AM05 gives cubic perovskite AlLaO3 a volume per atom of 11 Å3/atom. As measured, AlLaO3 (Pm-3m) has a volume of 11.11 Å³/atom (diffraction).
PBE gives Nb2LiKO6 (R32, No. 155) a volume per atom of 12 Å3/atom.
MACE-MPA-0+D3(BJ) (machine-learned potential) predicts that AlGa2P3 (P3m1, No. 156) has a volume per atom of 20 Å3/atom.
rev-vdW-DF2 gives Ge2Sb2Te5 (R3m, No. 160) a volume per atom of 31 Å3/atom.
MACE-MPA-0 (machine-learned potential) gives Cd6Se5Te (Cm, No. 8) a volume per atom of 31 Å3/atom.
PBEsol predicts that SnO2 (P6_222, No. 180) has a volume per atom of 23 Å3/atom. Experimentally, SnO2 (P42/mnm) has a volume of 11.92 Å³/atom (diffraction).
PBE+D3(BJ) gives Al8Te2Se5S (Pm, No. 6) a volume per atom of 26 Å3/atom.
GFN1-xTB (tight binding) gives CoAuNi2Si4 (Pm) (-3% biaxial strain in the (001) plane) (remark: doubtful: it relaxed to a cell whose proportions differ from the given one's by over 8%) a volume per atom of 14 Å3/atom.
r2SCAN predicts that B2 RhMn has a volume per atom of 14 Å3/atom. Experimentally, it has a volume of 14.10 Å³/atom (diffraction).
PBE predicts that GaAs has a volume per atom of 24 Å3/atom. In experiments on it, the volume is 22.59 Å³/atom (diffraction).
PBEsol predicts that Ga2InSb2As (Imm2, No. 44) has a volume per atom of 28 Å3/atom.
r2SCAN gives TlCsCl3 (Fm-3m, No. 225) (+2% strain applied along the [111] axis) a volume per atom of 35 Å3/atom.
PBE predicts that CoSc3BC3 (Cm, No. 8) (+0.75% strain applied along the [100] axis) has a volume per atom of 12 Å3/atom.
PBE gives NaOH (Pbcm, No. 57) a volume per atom of 10 Å3/atom. As measured, NaOH (P21/m) has a volume of 10.98 Å³/atom (diffraction).
PBE predicts that Si2GeSn (Cm) (-2.4% uniaxial strain along [100]) has a volume per atom of 25 Å3/atom.
PBEsol gives YPd2Si2 (I4/mmm) a volume per atom of 17 Å3/atom.
PET-MAD-S 1.6 (machine-learned potential) predicts that γ-Ag3SI has a volume per atom of 24 Å3/atom. Measurements on it find a volume of 23.27 Å³/atom (diffraction).
PBEsol predicts that otavite (CdCO3) has a volume per atom of 11 Å3/atom. Experiment gives CdCO3 (R-3c) a volume of 11.39 Å³/atom (diffraction).
PET-OMAD-S+D3(BJ) (machine-learned potential) gives AlGaN2 (P3m1, No. 156) (ordered P3m1 structure with 17% unlike-atom pairs) a volume per atom of 11 Å3/atom.
PBEsol gives NiAgCo (P3m1, No. 156) (-2.25% strain applied along the [0001] axis) (remark: doubtful) a volume per atom of 13 Å3/atom.
rev-vdW-DF2 predicts that Pb2SSe (R-3m) has a volume per atom of 28 Å3/atom.
r2SCAN predicts that CdSn2SeTe2 (P3m1, No. 156) has a volume per atom of 29 Å3/atom.
GFN1-xTB (tight binding) gives Si2C3 (R3m) (remark: doubtful: it relaxed to a cell whose proportions differ from the given one's by over 8%) a volume per atom of 10 Å3/atom.
PBE+D3(BJ) predicts that Zr2SSe2Te (P3m1, No. 156) has a volume per atom of 25 Å3/atom.
PET-OMat-S (machine-learned potential) gives Al2CoTi (Pmn2_1, No. 31) a volume per atom of 14 Å3/atom.
MACE-MPA-0 (machine-learned potential) gives NiCoRu2 (R-3m, No. 166) a volume per atom of 13 Å3/atom.
PBE+U gives Fe2Ag2CsF7 (I4/mmm, No. 139) a volume per atom of 16 Å3/atom.
LDA gives Be3HgS2Se2 (Pmm2, No. 25) (biaxial ε∥ = +2%, (010) plane) a volume per atom of 18 Å3/atom.
r2SCAN predicts that TaLaP2Cl2 (R-3m, No. 166) has a volume per atom of 23 Å3/atom.
PBE gives AuSbTe2 (P3m1, No. 156) a volume per atom of 37 Å3/atom.
GFN1-xTB (tight binding) predicts that GeC (P-6m2) has a volume per atom of 11 Å3/atom.
PET-OMat-S (machine-learned potential) gives NiAs-type BiNi (P6_3/mmc, No. 194) a volume per atom of 20 Å3/atom.